Simulation summary

With MACE-MPA-0 (machine-learned potential), we obtain for Hf3NbC2N2 (space group Pmm2) a bulk modulus B0 of 282 GPa.
With DFT-PBEsol, we obtain for Fe8Al (space group I4/mmm) a D(E) averaged from about 0.2 eV below to about 0.2 eV above EF of 0.908 states/eV per atom, a spin polarization around the Fermi energy of 37.03 %, a shear modulus (VRH average) of 107.0 GPa, a Hill-averaged Young's modulus of 274.7 GPa, an elastic stiffness coefficient c11 of 285.9 GPa and an elastic stiffness coefficient c12 of 166.7 GPa.
Calculations on Sc2AlN3 (space group I4/mmm) (uniaxial strain ∥ [001]: +0.75%) with GW (G₀W₀@r2SCAN) yield a calculated direct gap Eg,dir of 1.566 eV.
Calculations on MoPt3 (space group Pmmn) (+0.8% isotropic strain within the (100) plane) with DFT-PBEsol (remark: without LO-TO splitting) yield a highest-frequency Γ mode without LO–TO splitting of 203 1/cm.
With PET-OMAD-S (machine-learned potential), we obtain for rhombohedral lanthanum gallate (space group R-3c) (uniaxial strain ∥ [0001]: -1%) a volume of 11.9 A^3/atom. In the lab, unstrained LaGaO3 (R-3c) shows a volume of 11.91 Å³/atom (diffraction).
With DFT-r2SCAN, we obtain for BaSrSnTe3 (space group C2/m) a longitudinal sound speed in the polycrystalline material of 3.198 km s⁻¹, a polycrystalline shear wave velocity of 1.854 km s⁻¹ and a θD^el of 181.3 K.
With DFT-r2SCAN, we obtain for Ta3NbPd8 (space group C2/m) a D(E) averaged from about 0.4 eV below to about 0.4 eV above EF of 0.573 states/eV per atom, a maximum zone-centre vibrational frequency of the computational cell of 211.4 1/cm and an alloy formation enthalpy from the Immm parent compounds TaPd2 and NbPd2 of 0.143 meV/atom.
Calculations on In2Ga3AsSb4 (space group R3m) with TPSS (remark: doubtful: it includes the strain energy of another functional's geometry) yield a heat of formation of -0.12 eV per atom.
With DFT-r2SCAN, we obtain for Pb3Zn2Se2Te3 (space group R3m) a calculated density of 6.100 g/cc, an average distance from each atom to its closest neighbor of 2.782 Å, an a-axis length of 4.276 Å, a lattice parameter c of 66.70 Å and an average nearest-neighbor distance at the 4-coordinate Pb site of 3.105 Å.
With rVV10, we obtain for Hf2SnS4TeSe (space group Cm) (+1.12% [100]/[010] shear strain) (remark: without LO-TO splitting) a highest-frequency Γ mode without LO–TO splitting of 304 1/cm.
Calculations on CdSc3C (space group Pm-3m) with MACE-MPA-0 (machine-learned potential) yield a bulk modulus B0 of 91 GPa.
Calculations on CoCuAl2 (space group Pmc21) with DFT-HSE06 yield a volume of 12.3 A^3/atom.
With HISS, we obtain for TaOsFeZn (space group Imm2) a calculated bandgap of 0.00 eV.
With DFT-HSE06, we obtain for PdPtAgZn (space group I4/mmm) (remark: without LO-TO splitting) a highest-frequency Γ mode without LO–TO splitting of 214 1/cm.
Calculations on BiSeO (space group I4/mmm) with DFT (LDA) yield a calculated bandgap of 0.16 eV.
With DFT-PBEsol, we obtain for SrPdZn4 (space group F-43m) a longitudinal sound speed in the polycrystalline material of 3.936 km s⁻¹, a polycrystalline shear wave velocity of 1.875 km s⁻¹ and a θD^el of 246.1 K.